AgPt (P4/mmm) (3 + 3 superlattice) was studied in MS-B86bl, where its density of states within about 0.4 eV of the Fermi level equals 0.795 states/eV per atom.
Within HSE12s, monoclinic Ti₆MoWGe₄ (C2/m, No. 12) is found to have a density of states within about 0.4 eV of the Fermi level of 0.572 states/eV per atom.
As measured, unstrained CrAu4 (Au4X structure, I4/m) has an ordered moment of 3.2 μB (for Cr, literature magnetic measurement). Within vdW-DF-C09, monoclinic CrAu₄ (C2/m, No. 12) ((001) plane strained biaxially by +4.5%, remaining dimensions unchanged) is found to have a density of states within about 0.4 eV of the Fermi level of 0.454 states/eV per atom and a largest spin moment on one atom of 3.721 μB.
orthorhombic Ag₂Pd₂Al₃ (Imm2, No. 44) was studied in MGGAC, where its density of states within about 0.4 eV of the Fermi level equals 0.299 states/eV per atom.
Au2In7Sn (P1) was studied in r²SCAN+SOC (remark: doubtful), where its density of states within about 0.4 eV of the Fermi level equals 0.356 states/eV per atom.
Within GGA-PBEsol, tetragonal Ba₅In (P4/mmm, No. 123) is found to have a density of states within about 0.4 eV of the Fermi level of 1.417 states/eV per atom and a highest zone-centre vibration of the computed cell of 98.27 cm⁻¹.
cubic PdZnAs (F4̄3m, No. 216) was studied in HSEsol, where its density of states within about 0.4 eV of the Fermi level equals 0.287 states/eV per atom.
trigonal TaVN₂ (P31m, No. 157) was studied in LDA (remark: doubtful), where its density of states within about 0.4 eV of the Fermi level equals 0.239 states/eV per atom.
Within MVS, hexagonal Si₅C (P6̄m2, No. 187) (-3% [11̄00] uniaxial strain) is found to have a density of states within about 0.4 eV of the Fermi level of 0.095 states/eV per atom.
Within r²SCAN+rVV10, Cu3C (R-3c) is found to have a density of states within about 0.4 eV of the Fermi level of 0.475 states/eV per atom.
orthorhombic Ru₃WO₈ (Immm, No. 71) was studied in r²SCAN, where its density of states within about 0.4 eV of the Fermi level equals 0.445 states/eV per atom.
Within SOGGA, monoclinic Hf₂AlGe₂ (C2/m, No. 12) is found to have a density of states within about 0.4 eV of the Fermi level of 0.383 states/eV per atom.
hexagonal Ta₂Ru₃VN₆ (P6̄m2, No. 187) was studied in HSE, where its density of states within about 0.4 eV of the Fermi level equals 0.512 states/eV per atom.
Within GGA-PBEsol, YFeC (P4/nmm) is found to have a density of states within about 0.4 eV of the Fermi level of 0.807 states/eV per atom and a highest zone-centre vibration of the computed cell of 567.8 cm⁻¹.
tetragonal NbWMo₂Si₈ (P4/mmm, No. 123) was studied in HISS, where its density of states within about 0.4 eV of the Fermi level equals 0.140 states/eV per atom.
Within AM05, AlB2-type NbB2 (P6/mmm) is found to have a density of states within about 0.4 eV of the Fermi level of 0.350 states/eV per atom.